Calculated properties

When unstrained FeBr2 (P-3m1) is measured, the saturation moment per atom is 1.416 μB (in a saturating field, 4.2 K, magnetization above the metamagnetic transition at 3.15 T).
Task: estimate the rev-vdW-DF2 result for CdI2-type FeBr₂ ([112̄0] axis strained by +1%, remaining dimensions unchanged).
Answer: magnetic moment 1.33 μB/atom

Task: estimate the PBE+U result for LaAlMnO₅ (space group P3₁).
Answer: magnetic moment 0.38 μB/atom

Task: estimate the HSE06 result for MgNiO₂ (space group P3m1).
Answer: magnetic moment 0.50 μB/atom

Task: estimate the r²SCAN result for ScV2F11 (space group I4/mcm).
Answer: magnetic moment 0.14 μB/atom

Task: estimate the GGA-PBEsol result for BaSrRu₂O₆ (space group Fm3̄m) ((111) plane strained biaxially by -0.5%).
Answer: magnetic moment 0.31 μB/atom

Task: estimate the GGA-PBE result for K4Co8Sn (space group C2/m).
Answer: magnetic moment 1.06 μB/atom

Q: What does RPBE give for Zr₂VRu₃Si₃ (space group Amm2)?
A: The magnetic moment is 0.16 μB/atom.

Task: estimate the GGA-PBEsol result for Cr₆AlSiC₄ (space group P6̄m2).
Answer: magnetic moment 0.28 μB/atom

Q: What does GGA-PBE give for Sr₂Rh₃Ni₆ (space group R3̄c)?
A: The magnetic moment is 0.32 μB/atom.

Q: What does GGA-PBEsol give for VNbC₂ (space group P6̄m2)?
A: The magnetic moment is 0.12 μB/atom.

Q: What does GGA-PBEsol give for GeFe2O4 (space group Fd-3m)?
A: The magnetic moment is 1.14 μB/atom.

Q: What does GGA-PBE give for Mn3Co3S8 (space group R-3m) (+2.4% biaxial strain in the (0001) plane, other dimensions held)?
A: The magnetic moment is 0.44 μB/atom.

Task: estimate the WC result for Cr2O3 (space group R-3c) (-2% biaxial strain in the (10-10) plane).
Answer: magnetic moment 0.00 μB/atom

Task: estimate the HSE06 result for Zn₄VN₄ (space group P4̄3m).
Answer: magnetic moment 0.11 μB/atom

Q: What does PBE+U give for NaBaCoF6 (space group Cc)?
A: The magnetic moment is 0.44 μB/atom.

Task: estimate the mBJ result for LiMnPO₄ (space group Fdd2) (remark: not the ground state).
Answer: magnetic moment 0.71 μB/atom

Q: What does GGA-PBEsol give for Pb₂FeNbO₆ (space group P4/mmm)?
A: The magnetic moment is 0.33 μB/atom.

Q: What does HSE06 give for Dy₂CF₂ (space group P3̄m1)?
A: The magnetic moment is 2.00 μB/atom.

Task: estimate the LDA result for Na₂AgMnF₆ (space group Fm3̄m).
Answer: magnetic moment 0.40 μB/atom

Q: What does rev-vdW-DF2 give for La₂NiSiO₆ (space group P4/mmm) (external pressure of 6 GPa)?
A: The magnetic moment is 0.05 μB/atom.

Q: What does LAK give for KCuCrN₂ (space group P4̄m2)?
A: The magnetic moment is 0.40 μB/atom.

Q: What does HSE06 give for VTiO₄ (space group Cmmm) (lattice fixed to that of GeTiO₄)?
A: The magnetic moment is 0.17 μB/atom.

Task: estimate the GGA-PBEsol result for FePtNi₆ (space group Pmm2) ((010) plane strained biaxially by +1%).
Answer: magnetic moment 0.85 μB/atom

Task: estimate the rev-vdW-DF2 result for VMoSe₄ (space group P6̄m2) (lattice fixed to that of TaMoSe₄).
Answer: magnetic moment 0.15 μB/atom